Simulation summary

Formula	Symmetry	Case	Method	Remark	Result	experimental value
Li4SnSiP4	Amm2	-	DFT-PBEsol	-	ρ 2.749 g cm⁻³; mean nearest-neighbour distance 2.397 Å; lattice parameter a 10.36 Å; lattice constant b 3.225 Å; lattice parameter c 10.80 Å; average distance from the Sn site to its 7 nearest neighbors 2.904 Å	-
Ba3SrNb2O9	P63/mmc	-1.5% biaxial strain in the (0001) plane	DFT-r2SCAN	-	lattice parameter a 5.931 Å; lattice parameter c 16.11 Å; ρ 5.612 g cm⁻³; mean nearest-neighbour distance 2.152 Å; shortest Sr–X distance (X in the first shell) 2.429 Å; maximum first-shell Sr–neighbour separation r_max 2.429 Å	unstrained Ba3SrNb2O9 (P63/mmc): a = 6.064, c = 15.38 Å (diffraction)
Li2NbO6Ta	R-3	P = 8 GPa	DFT-PBEsol	-	V/N 10.1 Å³ per atom	-
CoNiPt2	Pmmm	(001) plane strained biaxially by -1.5%	EAM (force field)	-	V/N 12.6 Å³ per atom	-
LiMgSb	P4/nmm	-	DFT-r2SCAN	-	B0 43 GPa	-
D022 Al3Zr	-	-	DFT-PBE	without LO-TO splitting	top zone-centre optical mode 332 cm⁻¹	-
CdSSe2Zn2	Cm	-1% strain applied along the [100] axis	DFT-PBE	-	computed energy band gap 1.00 eV	-
NaCl-type GdN	-	-	DFT-PBE	-	magnetization M 3.50 μB per atom	saturation moment per atom 3.5 μB
GaH2LaTe2	Pmm2	-	PET-MAD-S 1.6 (machine-learned potential)	-	lowest q = 0 optical phonon frequency ν_opt (minus sign if imaginary) -56.01 cm⁻¹	-
Al2As5In4Sb	P1	-	PET-OMat-S+D3(BJ) (machine-learned potential)	-	lowest q = 0 optical phonon frequency ν_opt (minus sign if imaginary) 21.21 cm⁻¹	-
rocksalt InN	Fm-3m	(001) plane strained biaxially by +1.6%	GFN1-xTB (tight binding)	-	energy difference ΔE with respect to the unstrained lattice 7.314 meV per atom; mean biaxial stress (tension positive) 4.690 GPa	-
T2-Al2C2Mg	-	(0001) plane strained biaxially by +1.2%	GW (G0W0@PBE)	-	computed energy band gap 2.27 eV	-
KSb2	Fd-3m	-	DFT-r2SCAN	-	computed energy band gap 0.00 eV	-
Li2Na2OS	R3m	-	DFT-r2SCAN	-	computed energy band gap 2.98 eV	-
Hf2N5Ti2V	I4mm	-	DFT-PBEsol	-	lattice parameter a 3.056 Å; lattice parameter c 21.65 Å; ρ 9.424 g cm⁻³; mean nearest-neighbour distance 2.097 Å	-
Ge3Ni3PdSi	Pm	+1.2% strain applied along the [100] axis	DFT (LDA)	doubtful	energy difference ΔE with respect to the unstrained lattice 1.000 meV per atom	-